{"formula": "NbTiMg2O6", "sg": "R3, No. 146", "xc": "HISS", "V/N [Å3/atom]": 10.6}
{"formula": "AuNb4", "sg": "C2/m, No. 12", "xc": "mBEEF", "V/N [Å3/atom]": 17.3}
{"formula": "In2Rh3Sc2", "sg": "R-3m, No. 166", "xc": "r2SCAN", "V/N [Å3/atom]": 18.2}
{"formula": "arsenic dioxide", "sg": "C2/c, No. 15", "xc": "PBEsol", "V/N [Å3/atom]": 10.5, "experimental value": "AsO2 (Pnma): volume = 13.63 Å³/atom (diffraction)"}
{"formula": "InIrZrMg", "sg": "F-43m, No. 216", "case": "+1.5% biaxial strain parallel to (001)", "xc": "HSE06", "V/N [Å3/atom]": 18.0}
{"formula": "Sc3GaN4", "sg": "C2/m", "xc": "PBEsol", "V/N [Å3/atom]": 10.8}
{"formula": "ScAu5", "sg": "F-43m", "xc": "SevenNet-0 (machine-learned potential)", "V/N [Å3/atom]": 19.3}
{"formula": "Sc3ZrAs2", "sg": "P-4m2", "xc": "PET-MAD-S 1.6 (machine-learned potential)", "V/N [Å3/atom]": 20.0}
{"formula": "Y2O2Te", "sg": "I4/mmm", "xc": "HSE06", "V/N [Å3/atom]": 19.0}
{"formula": "CuRhHf4", "sg": "P4/mmm, No. 123", "xc": "r²SCAN+SOC", "V/N [Å3/atom]": 18.6}
{"formula": "AlGa4As3N2", "sg": "C2, No. 5", "case": "at p = 8 GPa", "xc": "PBEsol", "V/N [Å3/atom]": 16.0}
{"formula": "PtCoW", "sg": "Imm2, No. 44", "case": "uniaxial strain ε = -1% along [010]", "xc": "r2SCAN", "V/N [Å3/atom]": 13.6}
{"formula": "BiRuNb", "sg": "F-43m, No. 216", "xc": "r2SCAN", "V/N [Å3/atom]": 20.6}
{"formula": "half-Heusler YPdSb", "sg": "F-43m", "case": "-2.4% biaxial strain in the (001) plane", "xc": "r²SCAN+SOC", "V/N [Å3/atom]": 23.1}
{"formula": "Cd2OS", "sg": "P3m1", "case": "at 2 GPa", "xc": "LDA", "V/N [Å3/atom]": 19.3}
{"formula": "CsCl-type iron monosilicide", "case": "+2% biaxial strain parallel to (001)", "xc": "PBEsol", "V/N [Å3/atom]": 10.5}
{"formula": "PtNiNb", "sg": "C2/c, No. 15", "case": "+3% biaxial strain parallel to (001)", "xc": "HSEsol", "V/N [Å3/atom]": 14.5}
{"formula": "CuAg2", "sg": "I4/mmm, No. 139", "xc": "SCAN", "V/N [Å3/atom]": 15.2}
{"formula": "Al4BP5", "sg": "R3m", "xc": "PET-MAD-S 1.6 (machine-learned potential)", "V/N [Å3/atom]": 18.8}
{"formula": "Zn5S3SeTe", "sg": "R3m, No. 160", "xc": "PBEsol", "V/N [Å3/atom]": 21.5}
{"formula": "NaNCO", "sg": "R3m, No. 160", "xc": "r2SCAN", "V/N [Å3/atom]": 13.8, "experimental value": "volume = 13.93 Å³/atom (diffraction)"}
{"formula": "Co4Ni3Ge2", "sg": "P-3m1, No. 164", "xc": "HSE06", "remark": "doubtful", "V/N [Å3/atom]": 11.8}
{"formula": "Cu2Mo", "sg": "P6/mmm, No. 191", "xc": "rSCAN", "V/N [Å3/atom]": 12.8}
{"formula": "CdSnSeTe", "sg": "P4mm, No. 99", "xc": "SevenNet-l3i5 (machine-learned potential)", "V/N [Å3/atom]": 28.9}
{"formula": "KPF6", "sg": "R-3", "xc": "PBEsol", "V/N [Å3/atom]": 13.6, "experimental value": "KPF6 (Pa-3): volume = 14.32 Å³/atom (diffraction)"}
{"formula": "ordered Mg0.2Zn0.8Te", "sg": "I-4m2, No. 119", "xc": "r²SCAN+D4", "V/N [Å3/atom]": 29.2}
{"formula": "Rh2InSi", "sg": "P4/mmm, No. 123", "xc": "MACE-MPA-0 (machine-learned potential)", "V/N [Å3/atom]": 14.9}
{"formula": "10H-silicon carbide", "sg": "P3m1, No. 156", "case": "uniaxial strain ε = +1% along [0001]", "xc": "LDA", "V/N [Å3/atom]": 10.3, "experimental value": "unstrained SiC (P3m1): volume = 10.34 Å³/atom (diffraction)"}
{"formula": "ZrSrSi2O7", "sg": "Cmcm, No. 63", "xc": "r2SCAN", "V/N [Å3/atom]": 13.1, "experimental value": "ZrSrSi2O7 (P21/c): volume = 13.28 Å³/atom (295 K, diffraction)"}
{"formula": "CoTaGe", "sg": "P4/nmm, No. 129", "case": "uniaxial strain ε = +1.5% along [001]", "xc": "SevenNet-l3i5 (machine-learned potential)", "V/N [Å3/atom]": 14.5}
{"formula": "KGeTaO5", "sg": "C2/c, No. 15", "xc": "PBEsol", "V/N [Å3/atom]": 13.7, "experimental value": "KGeTaO5 (Pna21): volume = 15.31 Å³/atom (diffraction)"}
{"formula": "SiGe13", "sg": "I-4m2", "xc": "PBEsol", "V/N [Å3/atom]": 22.6}